DFT results

| compound | space group | system | theory | remark | result | experiment |
|---|---|---|---|---|---|---|
| ε-Lu<sub>2</sub>S<sub>3</sub> (0001) | - | t<sub>film</sub> = 12.0 Å | r2SCAN+rVV10 | doubtful: it includes the strain energy of another functional's geometry | specific surface energy 0.5 J m⁻² | - |
| GaAlO<sub>3</sub> (gallium aluminum oxide) | - | Sn at the Ga position (SnGa) in a sheet, 1 of 7 replaced | AM05 | doubtful | WF 7.0 eV | - |
| orthorhombic VW<sub>2</sub>N<sub>3</sub> (vanadium tungsten nitride) | Amm2, #38 | - | PET-OMat-S (machine-learned potential) | without LO-TO splitting | top zone-centre optical mode 610 cm⁻¹ | - |
| hexagonal GaS (gallium sulfide) | P-6m2, #187 | two-dimensional crystal, number of layers: 4 | LDA | doubtful: the cell may not be fully relaxed | ionization potential 5.6 eV | GaS (P63/mmc): ionisation energy 6.5 eV (ultraviolet photoemission in ultrahigh vacuum) |
| ordered Sn<sub>0.5</sub>Ge<sub>0.5</sub>S<sub>2</sub> | - | neutral missing Ge atom (VGe) in a sheet, supercell of 24 atoms | HSE06@PBE | - | calculated E<sub>gap</sub> (HOMO-LUMO) 1.542 eV; M<sub>tot</sub> per cell 2 μB; highest spin moment of any atom 0.314 μB | - |
| tetragonal HfSiO<sub>4</sub> (110) | I4<sub>1</sub>/amd, #141 | t<sub>film</sub> = 7.0 Å | HSE06@PBE | - | calculated smallest direct gap 5.933 eV | - |
| monoclinic FeTaSe<sub>4</sub> (iron tantalum selenide) | Cm, #8 | two-dimensional crystal, 1-layer | r2SCAN+rVV10 | - | WF 5.0 eV | - |
| chalcopyrite Ga<sub>0.5</sub>Al<sub>0.5</sub>P (110) | - | t<sub>film</sub> = 9.6 Å | r2SCAN+D3(BJ) | - | specific surface energy 1.1 J m⁻² | - |
| tetragonal ordered Ge<sub>0.5</sub>Si<sub>2.5</sub>N<sub>4</sub> | I-4, #82 | - | HSE06@PBE | - | calculated width of the largest electronic gap close to E<sub>F</sub> 5.174 eV; calculated E<sub>gap</sub> (HOMO-LUMO) 5.174 eV | - |
| tetragonal CeFeCoP<sub>2</sub> (cerium iron cobalt phosphide) | I-4m2, #119 | (100) surface plane, t<sub>film</sub> = 7.5 Å | PBEsol | doubtful | density of states N(E) averaged over approximately E<sub>F</sub> ± 0.2 eV 1.316 states/eV per atom | - |
| tetragonal ordered PbZr<sub>0.5</sub>Ti<sub>0.5</sub>O<sub>3</sub> | P4mm, #99 | neutral Zr self-interstitial (Zr<sub>i</sub>), supercell of 30 atoms | PBE | - | calculated width of the largest electronic gap close to E<sub>F</sub> 1.494 eV; calculated E<sub>gap</sub> (HOMO-LUMO) 0.105 eV | - |
| ordered PtGe<sub>0.5</sub>Si<sub>0.5</sub> | - | film with its surfaces parallel to the (100) planes, film thickness ~7 Å, plane indexed on the ordered lattice | PBE | - | WF 4.8 eV | - |
| Ni3Sn4 | C2/m | (110) surface, 3.9 Å film | MACE-MPA-0 (machine-learned potential) | - | specific surface energy 1.0 J m⁻² | - |
| tetragonal PtCd<sub>2</sub>Zn intermetallic | P4/mmm, #123 | - | PBE | - | calculated energy gap 0.0 eV | - |
| In5AlN6 | P31m | - | PBE0@PBE | - | calculated energy gap 1.8 eV | - |
| MgCuO2 | Pmn21 | (100) surface, 5.0 Å film | PBE | - | density of states N(E) averaged over approximately E<sub>F</sub> ± 0.2 eV 0.460 states/eV per atom; spin polarization P close to the Fermi level -73.35 %; highest spin moment of any atom 0.592 μB | - |
| Fe12Pt2SiGe | I4/mmm | - | LDA | doubtful: it includes the strain energy of another functional's geometry | enthalpy of formation -0.1 eV/atom | - |
| hexagonal NbW<sub>2</sub>MoS<sub>8</sub> (niobium tungsten molybdenum sulfide) | P-6m2, #187 | neutral missing S atom (VS) (site 3 of 4), supercell of 36 atoms | PBE+D3(BJ) | - | density of states N(E) averaged over approximately E<sub>F</sub> ± 0.4 eV 0.203 states/eV per atom | - |
| PdCuSiGe3 | R3m | - | r2SCAN+rVV10 | - | density of states N(E) averaged over approximately E<sub>F</sub> ± 0.4 eV 0.314 states/eV per atom | - |
| Pb2SSe | C2/m | - | PET-OMAD-S (machine-learned potential) | - | cell volume per atom 27 Å3/atom | - |
| hexagonal Mg<sub>5</sub>Zn intermetallic | P-62m, #189 | - | PBEsol | - | cell volume per atom 21 Å3/atom | - |
| Si<sub>2</sub>GeP<sub>3</sub> | - | two-dimensional crystal | PBE | - | ionization potential 5.8 eV | - |
| monoclinic ordered GeS<sub>0.5</sub>Se<sub>0.5</sub> (010) | Cm, #8 | t<sub>film</sub> = 7.7 Å | HSEsol | - | calculated smallest direct gap 1.347 eV | bulk GeS0.5Se0.5 (alloy, Pnma): smallest direct gap 1.38 eV (polarised absorption and photoreflectance) |
| monoclinic Mn<sub>2</sub>NbVO<sub>7</sub> (manganese niobium vanadium oxide) | Cm, #8 | - | PBEsol | - | magnetic moment per atom 0.9 μB per atom | - |